Simulation summary

According to r2SCAN+rVV10, rock-salt PbSe (space group Fm-3m) has an average volume per atom of 28.9 Å³ per atom. In experiments on it, the volume is 28.71 Å³/atom (diffraction).

According to DFT (r2SCAN), Zr2CAs (space group P6_3/mmc) has a ρ of 6.78 g cm⁻³, a ΔE vs. competing phases of 29 meV atom⁻¹, an atomisation energy per atom of 6.60 eV per atom and a density of states at the Fermi level of 0.52 per eV per atom.

At the DFT-PBEsol level, Li9Cu5Si5 (space group I-4) shows a formation enthalpy of -0.27 eV per atom.

At the DFT (r2SCAN) level, WCoP (space group Pnma) shows a current spin polarisation (positive for majority spin) of 0.0 %, a minimum plasma frequency over all directions of 1.81 eV, a largest principal plasma frequency of 3.11 eV, a resistivity–mean free path product of 22.1 10⁻¹⁶ Ω m², a ρλ along the best axis of 14.8 10⁻¹⁶ Ω m² and a product of bulk resistivity and mean free path along the least favourable axis of 43.9 10⁻¹⁶ Ω m².

According to r2SCAN+rVV10 with independent particles and HSE06's gap, at 589 nm, alpha-Cs3Sb2Cl9 (space group P-3m1) has an optical birefringence at λ = 589 nm (provided ħω is below the direct bandgap) of 0.012 and a refractive index at 589 nm (for photon energies below the direct gap) of 2.12.

At the r2SCAN+rVV10 level, Cs2LiLaI6 (space group I4/m) shows an average volume per atom of 43.8 Å³ per atom.

According to DFT (r2SCAN), ordered Sc0.25Al0.75N (space group Pmn2_1) has a net magnetic moment μ of 0.00 μ_B/atom.

According to r2SCAN+rVV10 with independent particles and HSE06's gap, at long wavelengths, Cd2(BF4)As (space group P212121) has a zero-frequency birefringence at the independent-particle level of 0.136 and a static refractive index in the independent-particle approximation of 2.01.

According to r2SCAN+rVV10, tetragonal CuI has a formation enthalpy of -0.17 eV per atom. In experiments on CuI (marshite, F-43m), the formation enthalpy is -67.8 kJ/mol (298 K).

According to DFT-PBEsol, YScAu2Si2 (space group P-6m2) has an intrinsic resistivity at 300 K of 42.5 μΩ cm.

According to DFT-PBEsol, LiMgF3 (space group P2_1/c) (remark: without LO-TO splitting) has a highest-frequency Γ mode without LO–TO splitting of 596 cm-1.

According to hybrid DFT (HSE06), HBO2 (space group Pmn2_1) has a calculated minimum vertical gap between the valence and conduction bands of 8.15 eV, a ρ of 2.85 g cm⁻³ and a ΔE vs. competing phases of 174 meV atom⁻¹. As measured, HBO2 (metaborite, P-43n) has a density of 2.49 g/cm³ (calculated from X-ray cell).

At the optB86b-vdW level, Li9Cu4Cl7 (space group P4/mmm) shows an average volume per atom of 16.0 Å³ per atom.

According to DFT (r2SCAN), KSiH3 (space group R3m) has a formation enthalpy of -0.16 eV per atom.

At the DFT (r2SCAN) level, BaAg3Sb2 (space group C2/m) shows an average volume per atom of 26.1 Å³ per atom.

According to r2SCAN+rVV10, Na2S (space group R3m) has a ρ of 1.96 g cm⁻³, a ΔE vs. competing phases of 55 meV atom⁻¹ and an atomisation energy per atom of 3.00 eV per atom. Experimentally, Na2S (C1, Fm-3m) has a density of 1.856 g/cm³. Experimentally, Na2S (Fm-3m) has a cohesive energy of 2.94 eV per atom (heats of formation).